HSE06 hybrid DFT predicts that a (110)-oriented surface of SrCa$_3$Zn$_2$ in P4mm, #99 (slab thickness = 10.5 Å) has a calculated band gap of 0.00 eV. HSE06 hybrid DFT gives the (010) surface of Ba2CaAg2S4 in C2/m (4.0 Å film) a calculated band gap of 2.69 eV. r2SCAN meta-GGA predicts that a (100)-oriented surface of Ba$_3$Pd$_7$In$_2$ in C2/m, #12 (slab thickness = 14.0 Å) has a calculated band gap of 0.00 eV. DFT (PBEsol) gives the (110) surface of Y2SbTe in P4/mmm (9.2 Å film) a calculated band gap of 0.00 eV. HISS predicts that a (001)-oriented surface of Ba$_2$NiO$_4$ in I4/mmm, #139 (slab thickness = 12.9 Å) has a calculated band gap of 0.00 eV. r2SCAN+SOC predicts that a (10-11)-oriented surface of Ca$_4$Pt$_3$ in R-3m, #166 (slab thickness = 8.3 Å) has a calculated band gap of 0.00 eV. PBEsol+D3(BJ) gives Cu$_2$HgSiS$_2$TeSe in P1, #1 (remark: doubtful: the gap is so narrow that the bands may be crossed or inverted) a calculated band gap of 0.12 eV. AM05 predicts that the (010) surface of AgF2 in Pbcn (15.9 Å film) has a calculated band gap of 0.00 eV. Experiment gives bulk AgF2 (alpha-AgF2, Pbca) a band gap of 2.2 eV (ceramic, spectroscopic ellipsometry).